DFT results

At the r²SCAN+SOC level, BeMgSn2As4 in I-42m shows a volume of 24.7 Å³ per atom.

At the LDA level, BaF2Sr in R-3m, No. 166 shows a bulk modulus of 51 GPa.

According to GW (G0W0 from r²SCAN), Sr2CP2BrI in Cm has a calculated band gap of 2.87 eV.

At the HSE06 level, SnB in R3m shows a volume of 16.4 Å³ per atom.

At the MEAM (force field) level, MoPd4 in I4/m, No. 87 ((001) biaxial strain, ε = +1%) (remark: without LO-TO splitting) shows a highest zone-center phonon of 219 cm⁻¹.

According to HSE06, BaCd2K2O4 in C2/m, No. 12 has a mean distance from the K site to its 5 nearest neighbours of 2.832 Å.

At the DD-r²SCANH level, AgNaRb2Se4Ti in C222, No. 21 shows a calculated band gap of 3.19 eV.

According to r²SCAN, GeOSc4Se2 in P2/m, No. 10 has a density of 4.863 g/cm³, a mean distance to the nearest neighbour of 2.516 Å, a lattice constant a of 6.357 Å, a lattice constant b of 3.704 Å, a lattice constant c of 6.540 Å and a β of the conventional cell of 109.0 °.

At the PBEsol level, NbNi2Si2 in I4/mmm shows a formation energy of -0.66 eV per atom.

According to PBEsol, AgSSeY in R-3m, No. 166 (remark: without LO-TO splitting) has a highest zone-center phonon of 297 cm⁻¹.

When unstrained SnS (Pnma) is measured, the volume is 24.19 Å³/atom (diffraction). At the r²SCAN level, orthorhombic tin(II) sulfide in Pnma, No. 62 ((010) biaxial strain, ε = -2.4%) shows a volume of 24.6 Å³ per atom.

At the HISS+SOC level, Ca3MgPAsI2 in Pm shows a volume of 29.6 Å³ per atom.